| compound | symmetry | case | theory | remark | result | experimental value |
|---|---|---|---|---|---|---|
| SrCaAg2As2 | P-3m1 | neutral arsenic self-interstitial (As_i), 24-atom host supercell | hybrid DFT (HSE06) | - | calculated widest gap near the Fermi level 0.428 eV; calculated gap between filled and empty levels 0.000 eV | - |
| Ga6AlSb7 | R3 | neutral aluminum on the gallium site (AlGa) (site 2 of 2), 28-atom host supercell | hybrid DFT (HSE06) | - | calculated widest gap near the Fermi level 1.028 eV; calculated gap between filled and empty levels 1.028 eV | - |
| ZrS2I2 | P-1 | - | HSE06+SOC | - | calculated widest gap near the Fermi level 2.043 eV; calculated gap between filled and empty levels 2.043 eV | - |
| Ga5Al3P2As6 | Pm | neutral aluminum-site vacancy (VAl) (site 1 of 3), 32-atom host supercell | hybrid DFT (HSE06) | doubtful | calculated widest gap near the Fermi level 0.975 eV; net spin moment of the cell 1 μB | - |
| Tl2O | R-3m | - | rVV10 | - | calculated widest gap near the Fermi level 0.394 eV; calculated gap between filled and empty levels 0.394 eV | - |
| Sr2FeO3F | I4mm | neutral fluorine-site vacancy (VF), 28-atom host supercell | HSEsol | - | calculated widest gap near the Fermi level 2.133 eV; calculated gap between filled and empty levels 2.133 eV; net spin moment of the cell 1 μB; largest spin moment on one atom 4.043 μB | - |
| hexagonal LiO | P63/mmc | hafnium atom occupying a lithium lattice site (HfLi) (site 2 of 2), 1-in-16 replacement | rSCAN | - | calculated widest gap near the Fermi level 2.547 eV; calculated gap between filled and empty levels 0.150 eV | undoped LiO (P63/mmc): optical gap 3.0 eV (powder, 295 K, UV/Vis diffuse reflectance) |
| RbLi2SbSe4 | I-42m | neutral antimony-site vacancy (VSb), 64-atom host supercell | DFT (PBEsol) | - | calculated widest gap near the Fermi level 0.961 eV; calculated gap between filled and empty levels 0.000 eV | - |
| stannite Cu2ZnGeSe4 | I-42m | lithium atom occupying a germanium lattice site (LiGe), 1-in-4 replacement | hybrid DFT (HSE06) | - | calculated widest gap near the Fermi level 0.749 eV | undoped Cu2ZnGeSe4 (I-4): band gap 1.38 eV (powder, diffuse reflectance) |
| ScIn2AlN4 | R-3m | neutral indium-site vacancy (VIn), 32-atom host supercell | HSEsol | doubtful: the moment doesn't fit the electron count, so bands are partly filled on this k-mesh | calculated widest gap near the Fermi level 2.388 eV; calculated gap between filled and empty levels 0.000 eV; net spin moment of the cell 2.011 μB; largest spin moment on one atom 0.242 μB | - |
| ilmenite-type ZnSiO3 | R-3 | - | DFT (LDA) | - | calculated widest gap near the Fermi level 3.937 eV; calculated gap between filled and empty levels 3.937 eV | - |
| InTe | I4/mcm | - | r²SCANh | - | calculated widest gap near the Fermi level 0.627 eV; calculated gap between filled and empty levels 0.627 eV | band gap 0.4 eV (tetragonal TlSe-type, 77 K, scanning tunnelling spectroscopy) |
| MgPbSSe | P-6m2 | phosphorus atom occupying a sulfur lattice site (PS) (next to 6 Mg), 1-in-8 replacement | TASK | doubtful: the moment doesn't fit the electron count, so bands are partly filled on this k-mesh | calculated widest gap near the Fermi level 1.341 eV; calculated gap between filled and empty levels 0.000 eV | - |
| 4H-SiC | - | - | hybrid DFT (HSE06) | - | calculated widest gap near the Fermi level 3.147 eV; calculated gap between filled and empty levels 3.147 eV | band gap 3.28 eV (4H) |
| ZnSe | R3m | silver atom occupying a zinc lattice site (AgZn) (site 1 of 3), 1-in-12 replacement | r²SCAN+D4 | - | calculated widest gap near the Fermi level 1.647 eV; calculated gap between filled and empty levels 0.000 eV | undoped ZnSe (phase not stated): band gap 2.82 eV (direct (Γ), extrapolated to 0 K) |
| roquesite (CuInS2) | - | iridium atom occupying an indium lattice site (IrIn), 1-in-10 replacement | r²SCANh | doubtful: the run may have ended in a false, metastable or unconverged electronic or spin state | calculated widest gap near the Fermi level 0.612 eV; calculated gap between filled and empty levels 0.000 eV | undoped CuInS2 (I-42d): band gap 1.5 eV (optical absorption and thermoreflectance) |
| antiferrodistortive SrTiO3 | - | carbon atom occupying an oxygen lattice site (CO) (4-fold site), 1-in-24 replacement | r²SCAN+D3(BJ) | - | calculated widest gap near the Fermi level 1.249 eV; calculated gap between filled and empty levels 1.249 eV | undoped SrTiO3 (perovskite, I4/mcm): band gap 3.26 eV (single crystal, 3 K, optical absorption) |
| InPS3Se | P1 | - | DD-PBE0 | - | calculated widest gap near the Fermi level 3.468 eV; calculated gap between filled and empty levels 3.468 eV | - |
| ZrSn3S4Se4 | C2/m | - | HSEsol | - | calculated widest gap near the Fermi level 0.723 eV; calculated gap between filled and empty levels 0.723 eV | - |
| TiS2 | I4/m | - | DD-PBE0 | - | calculated widest gap near the Fermi level 0.677 eV; calculated gap between filled and empty levels 0.677 eV | TiS2 (C6 (CdI2 type), P-3m1): optical gap 0.7 eV (298 K, near-stoichiometric, slightly Ti-rich) |
| Cd2Zn2Se3Te | Pm | neutral lithium in an interstitial position (Li_i), 32-atom host supercell | hybrid DFT (HSE06) | - | calculated widest gap near the Fermi level 1.574 eV; calculated gap between filled and empty levels 0.000 eV | - |
| wolframite-type ZnWO4 | - | - | HISS | - | calculated widest gap near the Fermi level 5.333 eV; calculated gap between filled and empty levels 5.333 eV | - |
| CsInF3 | R-3 | bromine atom occupying a fluorine lattice site (BrF), 1-in-18 replacement | TM | - | calculated widest gap near the Fermi level 2.851 eV; calculated gap between filled and empty levels 2.851 eV | - |
| Fr2TlTaO4 | Imm2 | - | hybrid DFT (HSE06) | - | calculated widest gap near the Fermi level 4.792 eV; calculated gap between filled and empty levels 4.792 eV | - |